DFT results

Formula & Space group & Theory & Volume per atom [Å³/atom] & experimental value \\
\hline
EuMgGe & Pnma & r2SCAN & 24.3 & - \\
α-cesium chloride & Pm-3m & r2SCAN+rVV10 & 34.1 & volume 34.84 Å³/atom (diffraction) \\